{"formula": "cubic Ca3Zn3W2O12", "sg": "Ia-3d, #230", "xc": "HSE", "calculated energy gap [eV]": 4.42}
{"formula": "NaLiCu2O4", "sg": "P-1", "xc": "HSE", "calculated energy gap [eV]": 2.43}
{"formula": "tetragonal Ti2TaRe", "sg": "I4/mmm, #139", "xc": "BEEF-vdW", "calculated energy gap [eV]": 0.00}
{"formula": "cubic Tl3ScCl6", "sg": "Fm-3m, #225", "xc": "HSE", "calculated energy gap [eV]": 3.79}
{"formula": "hexagonal NaCuS", "sg": "P-6m2, #187", "xc": "HSE", "calculated energy gap [eV]": 1.37}
{"formula": "rhombohedral Bi2CdHfO6", "sg": "R3, #146", "xc": "r²SCAN", "calculated energy gap [eV]": 3.41}
{"formula": "orthorhombic NaScF3", "sg": "Cmcm, #63", "xc": "r²SCAN+rVV10", "calculated energy gap [eV]": 1.15}
{"formula": "CdZnGe2O6", "sg": "R3", "xc": "an optimally tuned hybrid with spin-orbit coupling", "calculated energy gap [eV]": 4.49}
{"formula": "BiBrF2", "sg": "Pmmn", "xc": "r²SCAN+rVV10", "calculated energy gap [eV]": 3.54}
{"formula": "orthorhombic SeO2", "sg": "P2_12_12_1, #19", "xc": "r²SCAN", "calculated energy gap [eV]": 3.79}
{"formula": "cubic Ba2GaSbO6", "sg": "Fm-3m, #225", "xc": "HSE", "calculated energy gap [eV]": 2.14}
{"formula": "hexagonal Ti3ZnB4", "sg": "P-6m2, #187", "xc": "r²SCAN", "calculated energy gap [eV]": 0.00}
{"formula": "orthorhombic YAsS", "sg": "Pnma, #62", "xc": "HSE", "calculated energy gap [eV]": 0.00}
{"formula": "LiSb3O4Cl2", "sg": "Amm2", "xc": "HSE", "calculated energy gap [eV]": 2.91}
{"formula": "tetragonal LaGaN2", "sg": "I-42d, #122", "xc": "HSE", "calculated energy gap [eV]": 2.97}
{"formula": "orthorhombic ScSeBr", "sg": "Cmcm, #63", "xc": "HSE06+D3", "calculated energy gap [eV]": 2.25}
{"formula": "tetragonal Rb2ZnSnS4", "sg": "I-4, #82", "xc": "r²SCAN", "calculated energy gap [eV]": 2.43}
{"formula": "orthorhombic ordered Ga0.5Al0.5Sb", "sg": "Pmc2_1, #26", "xc": "HSE", "calculated energy gap [eV]": 1.13}
{"formula": "K2GeF6", "sg": "P63mc", "xc": "DD-r²SCANH with spin-orbit coupling", "calculated energy gap [eV]": 13.05}
{"formula": "tetragonal Zn3WN4", "sg": "I-42m, #121", "xc": "DD-r²SCANH with spin-orbit coupling", "calculated energy gap [eV]": 3.58, "experiment": "Zn3WN4 (Pmn21): band gap = 4.0 eV (powder, diffuse reflectance)"}
{"formula": "cubic CsAu", "sg": "Fm-3m, #225", "xc": "HSE", "calculated energy gap [eV]": 2.64, "experiment": "CsAu (Pm-3m): optical gap = 2.5 eV (strong excitonic absorption threshold, weaker absorption at lower energies, optical absorption)"}
{"formula": "triclinic H20Si17O7F14", "sg": "P1, #1", "xc": "HSE", "calculated energy gap [eV]": 4.63}
{"formula": "cubic Cs2AgRhCl6", "sg": "Fm-3m, #225", "xc": "HSE", "calculated energy gap [eV]": 2.28}
{"formula": "orthorhombic Cs2Se3S2", "sg": "P2_12_12_1, #19", "xc": "G0W0 with spin-orbit coupling", "calculated energy gap [eV]": 2.45}
{"formula": "orthorhombic Be2Ga2O5", "sg": "C222_1, #20", "xc": "DD-r²SCANH with spin-orbit coupling", "calculated energy gap [eV]": 6.99}
{"formula": "hexagonal Sc2Mo2AlC2N", "sg": "P6_3/mmc, #194", "xc": "r²SCAN", "calculated energy gap [eV]": 0.00}
{"formula": "monoclinic Na4BiInO6", "sg": "C2, #5", "xc": "DD-r²SCANH with spin-orbit coupling", "calculated energy gap [eV]": 4.40}
{"formula": "rhombohedral MgCr2O7", "sg": "R-3, #148", "xc": "HSE", "calculated energy gap [eV]": 3.98}
{"formula": "cubic Rb2TlLuF6", "sg": "Fm-3m, #225", "xc": "HSE", "calculated energy gap [eV]": 5.73}
{"formula": "tetragonal LaCo2B2C", "sg": "I4/mmm, #139", "xc": "r²SCAN", "calculated energy gap [eV]": 0.00}
{"formula": "orthorhombic LiGaSi2N4", "sg": "Pmn2_1, #31", "xc": "HSE", "calculated energy gap [eV]": 5.22}
{"formula": "orthorhombic AgAsS", "sg": "Pnma, #62", "xc": "HSE", "calculated energy gap [eV]": 0.61}